{"compound": "monoclinic ZnSiPSb", "space_group": "Cc, monoclinic", "system": "+1.5% biaxial strain in the (001) plane, other dimensions held", "method": "HISS+SOC", "computed smallest direct gap [eV]": 1.592}
{"compound": "hexagonal LiCaAs", "space_group": "P63/mmc, hexagonal", "method": "QSGW", "computed smallest direct gap [eV]": 2.801}
{"compound": "stibnite Sb2S3", "space_group": "Pnma", "system": "+2% uniaxial strain along [001]", "measured": "unstrained Sb2S3 (Pnma): smallest direct gap = 1.72 eV (single crystal, direct, optical absorption)", "method": "rVV10", "computed smallest direct gap [eV]": 1.313}
{"compound": "Al3PSb2", "space_group": "I-4m2", "system": "+1% biaxial strain in the (110) plane, other dimensions held", "method": "DFT-PBEsol", "computed smallest direct gap [eV]": 0.736}
{"compound": "monoclinic CsKAgSb", "space_group": "P21/m, monoclinic", "system": "-3.6% biaxial strain in the (001) plane, other dimensions held", "method": "vdW-DF-cx", "computed smallest direct gap [eV]": 1.073}
{"compound": "HIrS2", "space_group": "P3m1", "method": "DSH", "computed smallest direct gap [eV]": 3.058}
{"compound": "MgZn4Se3Te2", "space_group": "R3m", "system": "+2% biaxial strain in the (0001) plane", "method": "DFT (r2SCAN)", "computed smallest direct gap [eV]": 1.153}
{"compound": "rhombohedral CsAsF6", "space_group": "R-3m, rhombohedral", "method": "HSE06@PBE", "computed smallest direct gap [eV]": 7.679}
{"compound": "rhombohedral CsBiSTe", "space_group": "R3m, rhombohedral", "method": "evGW@r2SCAN", "computed smallest direct gap [eV]": 2.338}
{"compound": "cubic BeO", "space_group": "F-43m, cubic", "measured": "BeO (P63mc): band gap = 10.5 eV (300 K, average over anisotropy)", "method": "hybrid DFT (HSE06)", "computed smallest direct gap [eV]": 9.544}
{"compound": "orthorhombic SnPtS4", "space_group": "Imma, orthorhombic", "system": "on the lattice of SnPtSe4", "method": "GW (G0W0 from r2SCAN)", "computed smallest direct gap [eV]": 2.063}
{"compound": "orthorhombic Al2Se3", "space_group": "Imm2, orthorhombic", "measured": "Al2Se3 (wurtzite, P63mc): band gap = 3.1 eV (298 K)", "method": "DFT (LDA)", "computed smallest direct gap [eV]": 1.278}
{"compound": "trigonal HgMg3Se3Te", "space_group": "P3m1, trigonal", "method": "hybrid DFT (HSE06)", "computed smallest direct gap [eV]": 1.302}
{"compound": "rhombohedral Sc2OSeF2", "space_group": "R-3m, rhombohedral", "method": "evGW@r2SCAN", "computed smallest direct gap [eV]": 4.451}
{"compound": "zinc blende GaN", "measured": "band gap = 3.28 eV", "method": "DFT-PBEsol", "computed smallest direct gap [eV]": 1.727}
{"compound": "rhombohedral Al3BP4", "space_group": "R3m, rhombohedral", "method": "evGW0@r2SCAN", "computed smallest direct gap [eV]": 2.223}